Computed values

cuprous oxide (Pn-3m); RPBE; bulk modulus B0 104 GPa [experiment: bulk modulus = 111.96 GPa (298 K, adiabatic)]
MgTe (Fm-3m), started as rocksalt; PBE+D3; enthalpy of formation -0.86 eV per atom [experiment: MgTe (phase not stated): formation enthalpy = -50 kcal/mol (298 K)]
SiC (P-6m2), started as P-6m2; rev-vdW-DF2; bulk modulus B0 94 GPa [experiment: SiC (zinc-blende (B3, 3C), F-43m): bulk modulus = 221 GPa (powder, 300 K, in situ synchrotron XRD)]
Sn4S5Se3 (P3m1), +3% biaxial strain in the (0001) plane, other dimensions held; GLLB-SC; conduction-band effective mass 0.40 m_0
anatase (titanium dioxide); rigid-ion Morse (force field); lowest optical-branch frequency at the BZ center (negative for an imaginary mode) 258.0 cm-1
Y2TaNbO8 (P-4m2), -0.5% biaxial strain in the (100) plane; GGA-PBEsol; c-axis lattice parameter 10.91 Å; ρ_calc 5.550 g/cc; average distance from each atom to its closest neighbor 2.005 Å; shortest O nearest-neighbour distance 1.951 Å; maximum distance from O to its first-shell neighbors 2.141 Å; perpendicular strain ε⊥ along the (100) normal 0.329 %
delafossite silver indium oxide; WC; volume per atom 14.6 Å³/atom [experiment: volume = 14.63 Å³/atom (diffraction)]
Al1 N6 Sc5 (C2/m), -0.5% uniaxial strain along [100]; GGA-PBE; volume per atom 11.1 Å³/atom
Au1 C2 Cs1 N2 (R-3); r²SCAN; volume per atom 28.6 Å³/atom
Co4 Ru1 Si10 (I4/mmm); GGA-PBE; enthalpy of formation -0.43 eV per atom
Eu2 In1 Tl2 (Pbam); PBE+U; lattice parameter along the a axis 8.417 Å; unit-cell parameter b 8.452 Å; c-axis lattice parameter 4.699 Å
willemite-II silicon nitride; RPBE+D3; mean electronic dielectric constant ε∞ 4.645 [experiment: Si3N4 (amorphous): electronic permittivity = 3.8]
Cl3 Mn2 N3 Y2 (P-6m2); r²SCAN; calculated band gap 0.00 eV
Ag1 Pt1 Ta3 W3 (Pmmm); PET-MAD-S 1.6 (machine-learned potential) (remark: without LO-TO splitting); highest optical phonon frequency at Γ 203 cm-1
YAlO3 (Imma), +1.5% uniaxial strain along [001]; AM05; hole effective mass (harmonic mean over directions) 0.964 m_0
Fe2 Mn1 Ni5 Pd4 (Pmm2), +1% biaxial strain in the (001) plane; r²SCAN; net magnetization 1.28 μB per atom
Cd2 Mg1 O6 Zn3 (P3m1), +1% biaxial strain in the (0001) plane; GGA-PBE; hole effective mass (harmonic mean over directions) 0.538 m_0
SrAuAs (P63/mmc), -1.5% biaxial strain in the (10-10) plane; r²SCAN (remark: without LO-TO splitting); highest optical phonon frequency at Γ 167 cm-1
C4 Mo3 W1 (Pmm2); r²SCAN; lattice parameter along the a axis 2.826 Å; unit-cell parameter b 5.831 Å; c-axis lattice parameter 5.050 Å; ρ_calc 10.37 g/cc; average distance from each atom to its closest neighbor 2.193 Å; shortest C nearest-neighbour distance 2.191 Å
Mg1 O2 Zn1 (P-6m2), -0.8% uniaxial strain along [0001]; GGA-PBEsol; lowest optical-branch frequency at the BZ center (negative for an imaginary mode) 197.9 cm-1; mean electronic dielectric constant ε∞ 3.907; directionally averaged long-wavelength refractive index 1.977
Hf1 O8 Ti3 (P2/m), -1.2% biaxial strain in the (001) plane; GFN1-xTB (tight binding); strain energy 2.064 meV atom⁻¹; average in-plane normal stress (+ tensile, − compressive) -2.795 GPa
Sc3AlN4 (C2/m), -2.4% biaxial strain in the (001) plane, other dimensions held; PET-OMat-S (machine-learned potential) (remark: without LO-TO splitting); highest optical phonon frequency at Γ 693 cm-1
Ba2 Ge1 O6 Zr1 (Fm-3m); HSE06@PBE; calculated Eg (direct) 5.841 eV
Al1 In4 P5 (R3m); GGA-PBE; enthalpy of formation -0.29 eV per atom
Re2 S5 Se5 W3 (Cm); PBE+D3(BJ); ρ_calc 8.725 g/cc; average distance from each atom to its closest neighbor 2.428 Å; lattice parameter along the a axis 12.63 Å; unit-cell parameter b 3.167 Å; c-axis lattice parameter 14.73 Å; angle β between the conventional lattice vectors a and c 107.1 °
As1 In2 P1 (P-4m2); rSCAN; calculated band gap 0.51 eV
Al1 Ga1 O3 (R3c); r²SCAN (remark: without LO-TO splitting); highest optical phonon frequency at Γ 729 cm-1
YSi2 (P6/mmm), +3% biaxial strain in the (0001) plane; PET-OMAD-S (machine-learned potential); strain energy 18.70 meV atom⁻¹; average in-plane normal stress (+ tensile, − compressive) 5.292 GPa
Cd2 Mg1 S5 Zn2 (R3m); r²SCAN; calculated Eg (direct) 1.907 eV
zinc silicon nitride (R3m); LDA; lowest optical-branch frequency at the BZ center (negative for an imaginary mode) 163.7 cm-1
NaTi2CP (P4mm); HSE; calculated band gap 0.00 eV
Ge2 Ni6 Si1 (P-6), on the lattice of Pd6SiGe2; GGA-PBE (remark: doubtful); near-Fermi-level density of states (DOS, window half-width ≈ 0.2 eV) 0.432 states/eV per atom